Computed values

formula & symmetry & method & calculated band gap [eV] & experiment \\
\hline
CdGa2S4 & Fd-3m & SCAN & 1.92 & CdGa2S4 (I-4): band gap = 3.58 eV (300 K) \\
rhombohedral PbGe2C & R3m & LDA & 0.00 & - \\